{"formula": "MgSnN2", "sg": "I-42d", "xc": "GGA-PBEsol", "V/N [Å3/atom]": 14.0}
{"formula": "Nb2Pt", "sg": "#140", "case": "+1.6% isotropic strain within the (001) plane", "xc": "HSE", "V/N [Å3/atom]": 17.9}
{"formula": "Pb3S2Se", "sg": "#63", "xc": "SevenNet-l3i5 (machine-learned potential)", "remark": "doubtful: it relaxed to a cell whose proportions differ from the given one's by over 8%", "V/N [Å3/atom]": 33.6}
{"formula": "Pt2AgB", "sg": "P-3m1", "xc": "HSE12s", "remark": "doubtful: it relaxed to a cell whose proportions differ from the given one's by over 8%", "V/N [Å3/atom]": 14.3}
{"formula": "TiPtCu2", "sg": "P4/mmm", "xc": "r²SCAN", "V/N [Å3/atom]": 13.7}
{"formula": "Ac2YTl3Te6", "sg": "#12", "xc": "MACE-MPA-0 (machine-learned potential)", "V/N [Å3/atom]": 39.1}
{"formula": "Ba6BiSb2Br3", "sg": "#12", "xc": "r2SCAN+SOC", "V/N [Å3/atom]": 43.0}
{"formula": "Al2BiSbO8", "sg": "#71", "xc": "MACE-MPA-0 (machine-learned potential)", "V/N [Å3/atom]": 11.1}
{"formula": "BaCa3Zn2", "sg": "P4mm", "xc": "PET-OMat-S (machine-learned potential)", "V/N [Å3/atom]": 33.5}
{"formula": "BeHg2Zn2S5", "sg": "#160", "xc": "PET-MAD-S 1.6 (machine-learned potential)", "V/N [Å3/atom]": 20.9}
{"formula": "PbZn3Te4", "sg": "#215", "xc": "GGA-PBEsol", "V/N [Å3/atom]": 32.1}
{"formula": "titanium trisulphide", "sg": "#63", "xc": "r2SCAN+D3(BJ)", "V/N [Å3/atom]": 18.7, "experimental value": "TiS3 (P21/m): volume = 18.12 Å³/atom (293 K, diffraction)"}